Calculated properties

- trigonal RaMgPH (P3m1, no. 156): hybrid DFT (HSE06) a-axis lattice constant 4.457 Å, cell length c 5.249 Å, ρ 5.192 g/cm³, avg. NN distance rNN 2.265 Å, average bond length from P to its 3 closest atoms 2.604 Å
- Sc2GaAlN4 (P2/m), Pb substituting for Al, 1 in 4: DFT (r2SCAN) a-axis lattice constant 5.340 Å, unit-cell edge length b 3.106 Å, cell length c 5.395 Å, doped-site bond distance d_avg, averaged over the 6 nearest neighbours 2.255 Å, ΔV_atom/V_atom 3.969 %
- tetragonal yttrium ruthenium gallium boride YRu₂Ga₂B (P4/mmm, no. 123): DFT (r2SCAN) a-axis lattice constant 4.158 Å, cell length c 5.411 Å
- monoclinic intermetallic Y₃Pd₈Au (Cm, no. 8), copper-for-palladium substitution (Cu_Pd) (site 4 of 4), 1-in-24 replacement: DFT (r2SCAN) (remark: doubtful: the cells may differ in a second way, such as a distortion that only some of them made, so their differences needn't come from the stated change) a-axis lattice constant 9.154 Å, unit-cell edge length b 5.366 Å
- tetragonal intermetallic TiTa₂Fe₃ (P4/mmm, no. 123): DFT (r2SCAN) (remark: doubtful) a-axis lattice constant 3.035 Å, cell length c 9.112 Å
- tetragonal digallium pentatelluride (I4/m, no. 87), cobalt-for-tellurium substitution (Co_Te) (4-fold site), 1-in-20 replacement: DFT (r2SCAN) a-axis lattice constant 8.068 Å, cell length c 6.914 Å, doped-site bond distance d_avg, averaged over the 4 nearest neighbours 2.636 Å, ΔV_atom/V_atom -2.088 %
- tetragonal silver mercury gallium selenide AgHg₂GaSe₄ (I4̄2m, no. 121), indium-for-mercury substitution (In_Hg), 1-in-8 replacement: DFT (r2SCAN) a-axis lattice constant 6.115 Å, cell length c 11.76 Å, doped-site bond distance d_avg, averaged over the 4 nearest neighbours 2.645 Å, ΔV_atom/V_atom 0.978 %
- monoclinic intermetallic In₂Al (C2/c, no. 15), cadmium-for-aluminum substitution (Cd_Al), 1-in-8 replacement: DFT (r2SCAN) a-axis lattice constant 9.058 Å, unit-cell edge length b 7.078 Å, cell length c 5.659 Å, doped-site bond distance d_avg, averaged over the 10 nearest neighbours 3.035 Å, ΔV_atom/V_atom 1.096 %
- monoclinic KOsOBr₄ (C2/m, no. 12): r2SCAN+D3(BJ) a-axis lattice constant 13.23 Å, unit-cell edge length b 3.693 Å, cell length c 7.702 Å, ρ 5.241 g/cm³, avg. NN distance rNN 2.426 Å, angle between the a and c axes of the conventional cell 107.9 °
- Zn3MoN4 (Pmn21): hybrid DFT (HSE06) a-axis lattice constant 6.520 Å, unit-cell edge length b 5.642 Å, cell length c 5.303 Å; vs experiment: a = 6.549, b = 5.673, c = 5.311 Å (295 K, diffraction, on the paper's own axes)
- orthorhombic titanium tin nitride Ti₃SnN (Cmcm, no. 63): DFT (PBEsol) a-axis lattice constant 3.096 Å, unit-cell edge length b 11.27 Å, cell length c 8.373 Å
- rhombohedral thallium indium titanium chloride Tl₂InTiCl₆ (R3̄, no. 148): DFT (r2SCAN) a-axis lattice constant 7.899 Å, cell length c 16.32 Å